copper indium aluminum oxide Cu₂InAlO₄ [Pnnm, No. 58] by DFT (r2SCAN) -> CBM effective mass 0.55 mₑ
Si2Se3S [P1] by PET-MAD-S 1.6+D3(BJ) (machine-learned potential) -> mixing energy relative to SiSe₂ and SiS₂ in the C2/c structure 4.686 meV per atom
ZnMgGe₂O₆ [R3, No. 146], Ga at the Ge position (site 2 of 2), doped with 25% gallium by RPBE -> net magnetic moment of the simulation cell (spin only) 0.999 μ_B, largest atomic spin magnetic moment 0.101 μ_B
CuPt-ordered In₀.₅Ga₀.₅As, (112̄0) face, 8.3-Å-thick slab by RPBE (remark: doubtful: it includes the strain energy of another functional's geometry) -> surface energy γ 0.4 J/m^2
InBi intermetallic [F4̄3m, No. 216] by DFT (PBE) -> unit-cell edge length a 6.854 angstrom, calculated density 6.681 g/cc, mean NN distance 2.968 angstrom, shortest interatomic distance 2.968 angstrom
platinum nickel silicide PtNiSi [F4̄3m, No. 216], (110) face, 3.9-Å-thick slab by DFT (PBEsol) -> electronic density of states near the Fermi level (within about 0.2 eV) 0.549 states/eV per atom
ScNb2VB4 [Amm2], (010) surface, 8.3 Å film by DFT (PBE) -> mean NN distance 2.045 angstrom, distance between the top and bottom atomic planes of the slab 7.042 angstrom, shortest interatomic distance 1.735 angstrom
BaAu2 [P6/mmm], (11-20) surface, 7.2 Å film by DFT-LDA (remark: doubtful: it includes the strain energy of another functional's geometry) -> surface energy γ 0.9 J/m^2
BiSbSeTe₂, neutral vacancy on the Se sublattice (next to 1 Bi and 2 Sb) in a sheet, 20 atoms/cell by HSE06@PBE (remark: doubtful) -> E_vac − E_VBM 4.9 eV
gallium chloride GaCl₂ [Pnna, No. 52], (001) face, 4.7-Å-thick slab by WC -> E_vac − E_VBM 6.7 eV
GeSb2SeTe3 [R3m] by DFT-LDA (remark: doubtful: it includes the strain energy of another functional's geometry) -> E_form -0.1 eV/atom
NbTaAsP [Imm2, No. 44], (010) face, 6.8-Å-thick slab by DFT (r2SCAN) -> surface energy γ 2.6 J/m^2
RhCo intermetallic [C2/m, No. 12], (100) face, 16.6-Å-thick slab by DFT (PBEsol) -> mean NN distance 2.501 angstrom, distance between the top and bottom atomic planes of the slab 14.62 angstrom, shortest interatomic distance 2.423 angstrom
ordered Hf₀.₇₅Zr₀.₂₅N [Imm2, No. 44] by MACE-MPA-0 (machine-learned potential) -> bulk elastic modulus 260 GPa
MnP₂SnSe₄S₂, nanosheet by DFT-LDA (remark: doubtful: the cell and its end members may not have kept one structure) -> mixing energy relative to isostructural MnP₂SnS₆ and MnP₂SnSe₆ sheets 1.354 meV per atom
Al₃N₂As [Imm2, No. 44] by DFT (PBE) -> volume 14 Å³/atom
GeSiCSn [P3m1], neutral Ge vacancy, 36-atom cell by PBE+D3(BJ) -> electronic density of states near the Fermi level (within about 0.4 eV) 0.144 states/eV per atom
ordered ZnS₀.₅Se₀.₅ [Cm, No. 8], (010) face, 7.8-Å-thick slab by DFT (PBE) (remark: doubtful: it includes the strain energy of another functional's geometry) -> surface energy γ 0.4 J/m^2
Sc2InN3 [P-3m1], (10-10) surface, 8.4 Å film by hybrid DFT (HSE06) -> CBM depth below vacuum 3.2 eV
AgCu intermetallic [P3m1, No. 156], (112̄0) face, 4.1-Å-thick slab by DFT (PBEsol) -> mean NN distance 2.518 angstrom, distance between the top and bottom atomic planes of the slab 2.828 angstrom, shortest interatomic distance 2.322 angstrom
anti-CdI2-type CTa₂, (112̄0) face, 7.7-Å-thick slab by DFT (PBE) -> calculated E_g 0.0 eV; vs measured: bulk CTa2 (P-3m1): band gap 0 eV (a metal, no gap)
ordered Sn₀.₀₆₂₅Si₀.₂₅Ge₀.₆₈₇₅ [Pm, No. 6] by hybrid DFT (HSE06) -> calculated E_g 0.7 eV
hafnium telluride HfTe₅, nanosheet by DFT (PBE) -> unit-cell edge length a 4.036 angstrom, lattice constant b 13.74 angstrom, thickness excluding van der Waals radii 5.340 angstrom
W₂Nb₂S₅TeSe₂ [Pm, No. 6] by r2SCAN+D3(BJ) -> calculated density 6.779 g/cc, mean NN distance 2.477 angstrom, unit-cell edge length a 5.730 angstrom, lattice constant b 3.257 angstrom, unit-cell edge length c 13.12 angstrom, conventional-cell β 90.55 degrees
CaN2, (100) film, about 9 Å thick, with Sr for the outermost Ca by DFT (PBE) -> vacuum work function 2.2 eV
Bi₃SbS₂Te₂Se₂ [Cm, No. 8] by HSE06+D3(BJ) -> calculated E_g 0.5 eV
GeSi₃C₃Sn [P3m1, No. 156], neutral vacancy on the Si sublattice (next to 3 C), 32 atoms/cell by DFT-LDA -> electronic density of states near the Fermi level (within about 0.4 eV) 0.096 states/eV per atom
monoclinic Ga2S3 [Cc], (010) surface, 6.4 Å film by DFT (PBEsol) -> CBM depth below vacuum 4.0 eV
vacancy-ordered double perovskite Cs2SnBr6 [Fm-3m] by PET-OMat-S (machine-learned potential) -> E_form -1.4 eV/atom
ordered Sr₀.₅Ca₀.₅Te [P4/mmm, No. 123], (110) face, 12.9-Å-thick slab by LAK (remark: doubtful: it includes the strain energy of another functional's geometry) -> surface energy γ 0.3 J/m^2
3C-SiC by DFT (PBE) -> unit-cell edge length a 4.380 angstrom, calculated density 3.170 g/cc, mean NN distance 1.896 angstrom, closest contact distance among atoms other than hydrogen 1.896 angstrom; vs measured: a = 4.36 Å (3C, 300 K), density 3.19 g/cm³ (β, whiskers)
rhombohedral TiBaO₃ [R3m, No. 160] by DFT (PBE) -> volume 14 Å³/atom; vs measured: volume 12.85 Å³/atom (diffraction)